First-principles data

Li₂PtF₆ (Fm-3m) / LDA / volume 11.6 Å³/atom [experiment: Li2PtF6 (P21/c): volume = 11.02 Å³/atom (diffraction)]